ordered Si$_{1.5}$Ge$_{0.5}$C (#36) / PET-MAD-S 1.6 (machine-learned potential) (remark: without LO-TO splitting) / highest-frequency Γ mode without LO–TO splitting 786 cm⁻¹
VO (I4/mmm), at 8 GPa / MACE-MPA-0 (machine-learned potential) / mean atomic volume 10.4 Å^3/atom [measured: VO (Fm-3m) at ambient pressure: volume = 8.57 Å³/atom (diffraction)]
InAs (Fm-3m), on the lattice of InSb / PW91 / near-Fermi-level density of states (DOS, window half-width ≈ 0.2 eV) 0.813 states/eV per atom / avg. Fermi velocity v$_F$ 6.798 10⁵ m/s
MgCdS2 (R3m), +2% biaxial strain in the (0001) plane / r²SCAN / lowest q = 0 optical phonon frequency ν$_{opt}$ (minus sign if imaginary) 64.99 cm⁻¹
ordered Mg$_{0.4}$Hg$_{0.6}$Te (#44) / MACE-MPA-0 (machine-learned potential) / polycrystalline shear modulus in the Voigt-Reuss-Hill approximation 13.75 GPa / Young's modulus (Voigt–Reuss–Hill average) 36.52 GPa / Hill-averaged Poisson ratio 0.328 / v$_L$ (polycrystal) 3.009 km/s / transverse elastic wave velocity in the polycrystal 1.524 km/s / θ$_D$ from the mean sound velocity 153.8 K
NbMoN$_2$ (#156), pressurized to 2 GPa / GGA-PBE / relative change in volume ΔV/V$_0$ -0.908 %
GeSiO4 (Cmmm), -1% uniaxial strain along [001] / PET-OMat-S (machine-learned potential) / mean atomic volume 8.8 Å^3/atom
GdRu$_2$Ge$_2$ (#139), biaxial ε$_∥$ = +0.5%, (001) plane / SevenNet-0 (machine-learned potential) / strain energy E$_s$ 0.558 meV/atom / average in-plane stress (tensile positive) 0.972 GPa
ordered CdSe$_{0.2}$Te$_{0.8}$ (#139), pressurized to 3 GPa / r²SCAN / mean atomic volume 25.9 Å^3/atom
ScAlN$_2$O$_8$ (#5) / B3LYP / calculated band gap E$_g$ 6.15 eV
fcc Ni, biaxial ε$_∥$ = +1.5%, (001) plane / r²SCAN / near-Fermi-level density of states (DOS, window half-width ≈ 0.2 eV) 1.337 states/eV per atom / avg. Fermi velocity v$_F$ 3.299 10⁵ m/s / spin polarisation of the electronic states near the Fermi level -78.09 % / largest atomic spin magnetic moment 0.748 Bohr magnetons [measured: unstrained Ni (Fm-3m): ordered moment = 0.62 μB (for Ni, neutron scattering)]
ordered Hf$_{0.5}$Ti$_{0.5}$Se$_5$, two-dimensional crystal / GGA-PBEsol / calculated band gap E$_g$ 0.00 eV
rock salt SiC / GGA-PBE / near-Fermi-level density of states (DOS, window half-width ≈ 0.2 eV) 0.150 states/eV per atom / avg. Fermi velocity v$_F$ 5.172 10⁵ m/s / polycrystalline shear modulus in the Voigt-Reuss-Hill approximation 201.5 GPa / Young's modulus (Voigt–Reuss–Hill average) 475.1 GPa / single-crystal elastic constant C11 384.4 GPa / single-crystal elastic constant C12 177.9 GPa [measured: SiC (phase not stated): shear modulus = 183 GPa (ceramic, pressureless sintered, density 3163 kg/m3), Young's modulus = 480 GPa (whisker)]
BaSrCuO$_3$ (#44), biaxial ε$_∥$ = +1%, (001) plane / SevenNet-0+D3(BJ) (machine-learned potential) / strain energy E$_s$ 1.564 meV/atom / average in-plane stress (tensile positive) 1.529 GPa
LiLaSb$_2$ (#129), -2.25% (001) biaxial strain, out-of-plane dimension fixed / GGA-PBEsol (remark: doubtful) / near-Fermi-level density of states (DOS, window half-width ≈ 0.2 eV) 0.169 states/eV per atom
GaSe (#140) / r²SCAN / mean atomic volume 23.8 Å^3/atom [measured: GaSe (P63/mmc): volume = 24.13 Å³/atom (diffraction)]
cuprite Cu$_2$O / SCAN / calculated smallest direct gap 0.802 eV [measured: band gap = 2.17 eV (0 K, direct)]
Hf$_3$Ti$_2$Se$_6$Te$_4$ (#156) / vdW-DF (remark: doubtful: it includes the strain energy of another functional's geometry) / ΔE$_f$ -1.03 eV per atom
In$_5$AlP$_6$ (#6), biaxial ε$_∥$ = +1%, (001) plane / GGA-PBE / strain energy E$_s$ 2.105 meV/atom / average in-plane stress (tensile positive) 1.321 GPa
PbHgS$_2$ (#156) / GGA-PBEsol / ΔE$_f$ -0.24 eV per atom
InNbS$_2$Se$_2$ (#6), uniaxially strained by +0.75% along [001] / PBE+D3(BJ) / longest Se bond length in the first coordination shell 2.740 Å / ⟨ε$_⊥$⟩ -0.057 %
Ge$_2$SiC (#25), uniaxially strained by -2% along [010] / PET-MAD-S 1.6 (machine-learned potential) (remark: doubtful: it relaxed to a cell whose proportions differ from the given one's by over 8%) / strain energy E$_s$ 2.831 meV/atom / axial stress under uniaxial loading (tensile positive) -2.973 GPa
TiNbB$_4$ (#191) / DFT-LDA / near-Fermi-level density of states (DOS, window half-width ≈ 0.2 eV) 0.232 states/eV per atom
Mo (Im-3m), at 10 GPa / GGA-PBE / near-Fermi-level density of states (DOS, window half-width ≈ 0.2 eV) 0.612 states/eV per atom / avg. Fermi velocity v$_F$ 8.128 10⁵ m/s